formula	symmetry	system	theory	remark	result	lab value
h-BN-like GaN with 50% Sc substitution on the cation sublattice, layers constrained to be planar	-	ε_xx = ε_yy = +1% referred to the wurtzite phase's (0001) plane, one SQS realization, Ga24Sc24N48	r2SCAN	not checked against measurements	a lattice parameter 3.417 Å; cell length c 4.678 Å	-
rutile PtO2	-	-	r2SCAN	the lattice has imaginary phonons at 295 K in one or more functionals	unit-cell parameter a 4.537 Å; cell length c 3.179 Å	a = 4.485, c = 3.13 Å (powder)
Ca-Si co-doped h-BN-like Al0.67Sc0.33N (4.17% Ca, 4.17% Si of cation sites), constrained to be planar	-	zero pressure, one Al28Sc16Si2Ca2N48 SQS	LDA	not checked against measurements	a lattice parameter 3.439 Å; cell length c 4.229 Å	-
h-BN-like ZnO with 16.7% Mg substitution on the cation sublattice, layers constrained to be planar	-	ε_xx = ε_yy = -1% referred to the wurtzite phase's (0001) plane, one SQS realization, Zn40Mg8O48	r2SCAN	not checked against measurements	a lattice parameter 3.208 Å; cell length c 4.922 Å	-
a (001) superlattice of rock-salt MgO and BeO	-	4 and 2 cation planes in turn, stress-free, space group Pmn21, pseudocubic axes a ≤ b	r2SCAN+rVV10	not checked against measurements; the rock-salt cell is probably only metastable	unit cell parameter a 4.240 Å; lattice parameter b 4.240 Å; unit-cell dimension c 3.781 Å; formula-unit volume 16.98 Å3; maximum deviation of the cell angles from 90° 2.1 °	-
wurtzite AlN with Ca on 8.33% of the cation sites and Ta on 4.17% of the cation sites	-	stress-free, one quasi-random Al42Ca4Ta2N48 cell	LDA	not checked against measurements	a lattice parameter 3.160 Å; cell length c 4.994 Å	-
h-BN-like GaN with 41.7% Sc substitution on the cation sublattice, layers constrained to be planar	-	ε_xx = ε_yy = +2% referred to the wurtzite phase's (0001) plane, one SQS realization, Ga28Sc20N48	r2SCAN	not checked against measurements	a lattice parameter 3.404 Å; cell length c 4.678 Å	-
(21-30)-oriented 180° domain wall in Al0.833Y0.167N with the wurtzite structure	-	IDB* structure, kink-kink separation 2.5 cells, kink-mediated wall motion using the existing kinks, one random occupation of 216 sites	r2SCAN+rVV10	-	a-axis length of the single-domain crystal 3.221 Å; c (single domain) 5.089 Å	-
Li/Ta co-substituted wurtzite GaN with cation-site fractions of 8.33% Li and 8.33% Ta	-	zero pressure, one Ga40Li4Ta4N48 SQS	HSE06	not checked against measurements	a lattice parameter 3.226 Å; cell length c 5.176 Å	-
AlN:Sc (layered hexagonal, planarity enforced, 41.7% of cation sites, adjacent (0001) planes filled sequentially)	-	Al28Sc20N48 supercell, cell shape and volume relaxed to zero stress	r2SCAN	-	a lattice parameter 3.511 Å; cell length c 4.241 Å	-
rocksalt NbC	-	-	r2SCAN	-	unit-cell parameter a 4.482 Å	a = 4.47 Å (fcc, 298 K)
polar Pca2₁ HfO2 with cation-site fractions of 6.25% Y and 6.25% Nb	-	(001) film, biaxial strain ε = -2%, one quasi-random cation arrangement in a Hf28Y2Nb2O64 cell	r2SCAN+rVV10	not checked against measurements	a lattice parameter 5.135 Å; lattice constant b 4.930 Å; cell length c 5.125 Å	-
ZnO (wurtzite), Ca content 8.33% of cation sites	-	(0001) film, biaxial strain ε = +3%, one quasi-random cation arrangement in a Zn44Ca4O48 cell	LDA	not checked against measurements	a lattice parameter 3.328 Å; cell length c 4.967 Å	-
wurtzite AlN with Cr on 50% of the cation sites	-	stress-free, one quasi-random Al24Cr24N48 cell	r2SCAN+rVV10	not checked against measurements; an electronic state is unsure	a lattice parameter 3.263 Å; cell length c 4.604 Å	-
Li2AuGa	No. 216	-	PBEsol	-	unit-cell parameter a 6.139 Å	a = 6.188 Å
h-BN-like Al0.83Sc0.17N with 16.7% In substitution on the cation sublattice, layers constrained to be planar	-	zero pressure, one Al32Sc8In8N48 SQS	r2SCAN	not checked against measurements	a lattice parameter 3.433 Å; cell length c 4.390 Å	-
rutile TiO2	-	(110) film at 0% biaxial strain, space group P42/mnm, the ideal rutile cell's axes a ≤ b	LDA	not checked against measurements	unit cell parameter a 4.552 Å; lattice parameter b 4.552 Å; unit-cell dimension c 2.919 Å; formula-unit volume 30.24 Å3	-
anatase TiO2 with 1 Sc for Ti and 1 Sb for Ti in 8 formula units	-	lowest arrangement found, stress-free, space group Cm, the ideal anatase cell's axes a ≤ b	LDA	not checked against measurements	unit cell parameter a 3.780 Å; lattice parameter b 3.784 Å; unit-cell dimension c 9.669 Å; formula-unit volume 34.57 Å3; maximum deviation of the cell angles from 90° 0.1 °	-
chemically disordered fcc Cu0.5Pt0.5	-	-	r2SCAN	-	a_0 3.786 Å; average Cu-Cu bond length 2.645 Å; mean Cu-Pt bond length 2.670 Å; average Pt-Pt bond length 2.728 Å	-
h-BN-like Al0.75Sc0.25N with 16.7% Ga substitution on the cation sublattice, layers constrained to be planar	-	ε_xx = ε_yy = +1% referred to the wurtzite phase's (0001) plane, one SQS realization, Al28Sc12Ga8N48	r2SCAN+rVV10	not checked against measurements	a lattice parameter 3.260 Å; cell length c 4.508 Å	-
vacancy-compensated Ge-doped GaN in the layered hexagonal phase, kept flat, with 6.25% Ge and 2.08% vacancies per cation site	-	zero pressure, one Ga44Ge3N48 SQS	LDA	not checked against measurements	a lattice parameter 3.272 Å; cell length c 4.676 Å	-
rock salt Al0.67Sc0.33N with Ca on 2.08% of the cation sites and O on 2.08% of the anion sites	-	stress-free, one quasi-random Al31Sc16CaN47O cell	r2SCAN	not checked against measurements	a lattice parameter 4.238 Å	-
YNi12B6	No. 166	-	r2SCAN	-	unit-cell parameter a referred to hexagonal axes 9.419 Å; hexagonal lattice constant c 7.313 Å	-
HfO2:Zn (Pca2₁, 9.38% cation-site substitution, 4.69% of O sites vacant for charge balance)	-	zero pressure, one Hf29Zn3O61 SQS	LDA	not checked against measurements	a lattice parameter 5.136 Å; lattice constant b 4.975 Å; cell length c 5.005 Å	-
Mg/Ge co-substituted wurtzite GaN with cation-site fractions of 12.5% Mg and 12.5% Ge	-	zero pressure, one Ga36Mg6Ge6N48 SQS	r2SCAN+rVV10	not checked against measurements	a lattice parameter 3.193 Å; cell length c 5.182 Å	-
rs-Al0.67Sc0.33N with 16.7 cation% Y	-	zero pressure, one Al24Sc16Y8N48 SQS	PBEsol	not checked against measurements	a lattice parameter 4.372 Å	-
L12 PtCu3	-	-	PBEsol	-	unit-cell parameter a 3.667 Å	a = 3.68 Å (cP4)
Al0.67Sc0.33N (wurtzite), Y content 12.5% of cation sites	-	zero pressure, one Al26Sc16Y6N48 SQS	LDA	not checked against measurements	a lattice parameter 3.352 Å; cell length c 4.902 Å	-
Zn/Zr co-substituted wurtzite AlN with cation-site fractions of 12.5% Zn and 12.5% Zr	-	zero pressure, one Al36Zn6Zr6N48 SQS	LDA	not checked against measurements	a lattice parameter 3.179 Å; cell length c 4.973 Å	-
LiRhAl2	No. 225	-	PBEsol	-	unit-cell parameter a 5.9811 Å	a = 5.977 Å (diffraction)
layered hexagonal (held flat) GaN with Zn on 33.3% of the cation sites and Nb on 16.7% of the cation sites	-	stress-free, one quasi-random Ga24Zn16Nb8N48 cell	r2SCAN+rVV10	not checked against measurements	a lattice parameter 3.377 Å; cell length c 4.690 Å	-
perovskite SrTiO3 with 1 Ti replaced by Ce in a supercell of 8 formula units	-	stress-free, space group R3, pseudocubic axes a ≤ b ≤ c	LDA	not checked against measurements	unit cell parameter a 3.915 Å; lattice parameter b 3.915 Å; unit-cell dimension c 3.915 Å; formula-unit volume 59.99 Å3; mean angle subtended at a shared anion by adjacent octahedral cations 162.4 °; maximum deviation of the cell angles from 90° 0.2 °	-